We ran r²SCAN+rVV10 on CaScSb [P4/nmm, tetragonal] and found that its ΔHf is -0.97 eV/atom.

We ran DFT-r2SCAN on K5AgPb3I12 [Pm] and found that its ΔHf is -1.15 eV/atom.

We ran revTPSS on PrSi [I41/amd] and found that its ΔHf is -0.79 eV/atom.

When Sr3CaTa2O9 [P21/c] is calculated with DFT-r2SCAN, the ΔHf is -3.34 eV/atom.

When Hf2B3Sb [P-3m1, trigonal] is calculated with r²SCAN+rVV10, the ΔHf is -0.87 eV/atom.

We ran DFT-r2SCAN on Ru2GaAlSi [I4mm] and found that its ΔHf is -0.62 eV/atom.

When Ba3TiNb32O56 [Pm, monoclinic] is calculated with DFT-r2SCAN, the ΔHf is -2.73 eV/atom.

We ran DFT-r2SCAN on Na2ZnB2O5 [P-1] and found that its ΔHf is -2.25 eV/atom.

When NaAgTa2O6 [C2/m, monoclinic] is calculated with DFT-r2SCAN, the ΔHf is -2.54 eV/atom.

When V2W3O12 [Pbcn, orthorhombic] is calculated with DFT-r2SCAN, the ΔHf is -2.40 eV/atom.

We ran DFT-r2SCAN on La5Th3Ge6 [R3] and found that its ΔHf is -0.87 eV/atom.

When GeNb2Te4 [P-1, triclinic] is calculated with r²SCAN+rVV10, the ΔHf is -0.55 eV/atom.

We ran r²SCAN+rVV10 on HgGaF5 [C2/c, monoclinic] and found that its ΔHf is -2.35 eV/atom.

We ran DFT-r2SCAN on Sr2NiPdB2N2 [Pccm, orthorhombic] and found that its ΔHf is -0.91 eV/atom.

We ran DFT-r2SCAN on NaAlO2 [Pbca] and found that its ΔHf is -2.82 eV/atom. When NaAlO2 (Pna21) is measured, the formation enthalpy is -1130 kJ/mol (298 K, thermochemical tables).

When Ni16GaSi31 [R3m, rhombohedral] is calculated with DFT-r2SCAN, the ΔHf is -0.30 eV/atom.

We ran r²SCAN+rVV10 on V3Ru8Al3Sn2 [Pm-3m, cubic] and found that its ΔHf is -0.53 eV/atom.

When Sn(SO4)2 [P21/c, monoclinic] is calculated with DFT-HSE06, the ΔHf is -1.37 eV/atom. In the lab, Sn(SO4)2 (phase not stated) shows a formation enthalpy of -393.4 kcal/mol (single crystal, 298 K).

We ran DFT-r2SCAN on Ta3Mo [Fm-3m, cubic] and found that its ΔHf is -0.07 eV/atom.

We ran DFT-r2SCAN on LiTaO2 [R3m] and found that its ΔHf is -2.55 eV/atom.

We ran DFT-r2SCAN on Mn3FeTa2N6 [P21, monoclinic] and found that its ΔHf is -0.77 eV/atom.

We ran r²SCAN+rVV10 on CuPt-ordered In2SbAs and found that its ΔHf is -0.25 eV/atom.

We ran r²SCAN+rVV10 on SnTeO4F2 [P2/c, monoclinic] and found that its ΔHf is -1.67 eV/atom.

When ramsdellite-type TiO2 is calculated with r²SCAN+U, the ΔHf is -3.24 eV/atom. Experiment gives TiO2 (rutile, P42/mnm) a formation enthalpy of -945 kJ/mol (298 K).